Calculated properties

Crystal  Space group  Theory  Volume per atom [A^3/atom]  measured
hexagonal PdMg<sub>3</sub>  No. 185  r2SCAN meta-GGA  19  volume 19.39 Å³/atom (293 K, diffraction)